Calculated properties

| Compound | Space group | System | Functional | Remark | Result | experiment |
|---|---|---|---|---|---|---|
| ScAg3As2O8 | C2/m, No. 12 | at 2 GPa | HSE06 | - | lattice parameter a 9.045 Å; b 5.726 Å; unit cell dimension c 7.194 Å; density ρ 5.776 g/cm^3; ⟨dNN⟩ 1.830 Å; shortest Sc–X distance (X in the first shell) 2.091 Å | - |
| In3AlN4 | R3m, No. 160 | - | PBEsol | doubtful: the gap is so narrow that the bands may be crossed or inverted | computed lowest direct band-gap energy E_dir 0.090 eV | - |
| SnPtS2SeTe | Cm, No. 8 | - | HISS | - | computed band gap 0.85 eV | - |
| YPd2Sn | Fm-3m, No. 225 | at 10 GPa | HSE06 | - | mean atomic volume 17.9 Å³ per atom | YPd2Sn (Fm-3m) at ambient pressure: volume 18.81 Å³/atom (diffraction) |
| Li2Zn2PSb | R3m, No. 160 | - | r2SCAN | - | stiffness matrix element C13 26.26 GPa; stiffness matrix element C33 124.0 GPa; stiffness matrix element C44 38.64 GPa; Poisson's ratio (Voigt–Reuss–Hill average) 0.223; longitudinal wave speed cL in a polycrystal 4.882 km s⁻¹; polycrystalline transverse sound velocity 2.914 km s⁻¹ | - |
| Sr2ScO3H | I4mm, No. 107 | - | HSE06+BSE | - | electron–hole binding energy of the lowest direct excitonic state 0.757 eV; first bright exciton energy EX 4.886 eV; real part of the complex refractive index at 589 nm with excitonic effects 2.133 | - |
| Nb2Co5Rh | I4/mmm, No. 139 | - | r2SCAN | - | density ρ 9.916 g/cm^3; ⟨dNN⟩ 2.581 Å; lattice parameter a 5.184 Å; unit cell dimension c 7.270 Å; Rh–neighbour distance averaged over the 12 closest atoms 2.585 Å; Co–neighbour distance averaged over the 12 closest atoms 2.585 Å | - |
| RuPb2 | I4/mcm, No. 140 | at 6 GPa | HSE06 | - | mean atomic volume 20.3 Å³ per atom | - |